DFT results

Q: What does r²SCAN give for a neutral aluminum-site vacancy (9-fold site) in Ir2Cu3Al3 (P3m1, No. 156) (supercell of 32 atoms)?
A: The N(E) within ~0.4 eV of EF is 0.338 states/eV per atom.

Task: estimate the DFT-LDA result for the Ga3PAs2 (100) surface (C2, No. 5) (11.8 Å slab).
Answer: computed direct band gap 0.910 eV

Task: estimate the HSE result for the (110) surface of Co4CuGa5 (P4/mmm) (4.0 Å film) (remark: doubtful: it includes the strain energy of another functional's geometry).
Answer: surface energy 0.72 J/m2

Task: estimate the PBEsol+DMFT result for a neutral silver-site vacancy in Co2AgCu (I4/mmm, No. 139) (supercell of 36 atoms).
Answer: largest local d moment surviving at long times in the paramagnet 1.570 Bohr magnetons and instantaneous d-shell moment (maximum over sites) 1.836 Bohr magnetons

Q: What does HISS give for the Pt2NiAg (11-20) surface (R-3m, No. 166) (8.2 Å slab)?
A: The N(E) within ~0.2 eV of EF is 0.220 states/eV per atom, the spin polarisation near the Fermi level is -34.77 % and the maximum atom-resolved spin moment is 1.521 Bohr magnetons.

Task: estimate the r²SCAN result for Ge8SnSi (Cm, No. 8).
Answer: mass per unit volume 5.117 g/cm³, avg. NN distance rNN 2.459 Å, a-axis lattice constant 13.46 Å, b-axis lattice constant 4.054 Å, cell length c 9.937 Å and conventional unit cell angle β 119.5 °

Q: What does mBEEF give for KSnF3 (R-3)?
A: The electron effective mass is 1.16 m0.

Q: What does r²SCAN+rVV10 give for a tungsten atom occupying a vanadium lattice site in NbVP (P31m, No. 157) (sublattice concentration 1/9)?
A: The N(E) within ~0.4 eV of EF is 0.513 states/eV per atom.

Q: What does B1WC give for Sr2NbN3 (C2/c, No. 15)?
A: The computed width of the largest electronic gap close to EF is 3.429 eV and the computed energy separation between the highest filled and lowest empty states is 3.429 eV.

Q: What does HSE give for the ScHfCuGa (110) surface (F-43m, No. 216) (6.9 Å slab)?
A: The work function Φ is 3.99 eV.

Task: estimate the r²SCAN+SOC result for Al substituting for B in NiB (C2/c) (1 in 16).
Answer: N(E) within ~0.4 eV of EF 0.435 states/eV per atom

Q: What does r²SCAN give for a neutral manganese-site vacancy in Ta3Mn (Pm-3n, No. 223) (supercell of 32 atoms)?
A: The N(E) within ~0.4 eV of EF is 0.933 states/eV per atom.

Task: estimate the r²SCAN result for CaScNi2Al4 (Amm2, No. 38).
Answer: a-axis lattice constant 6.887 Å, b-axis lattice constant 4.014 Å, cell length c 9.802 Å, mass per unit volume 3.804 g/cm³, avg. NN distance rNN 2.500 Å and minimum interatomic distance 2.420 Å

Task: estimate the r²SCAN result for the BiTaO4 (010) surface (Cm, No. 8) (5.9 Å slab).
Answer: computed direct band gap 3.904 eV
Experiment gives bulk BiTaO4 (P-1) a band gap of 2.77 eV (powder, UV-visible diffuse reflectance).

Q: What does r²SCAN give for CaPb2SnS4 (P2/m, No. 10)?
A: The bulk elastic modulus is 59 GPa.

Q: What does GGA-PBEsol give for La4RuAu (C2/c, No. 15)?
A: The bulk elastic modulus is 41 GPa.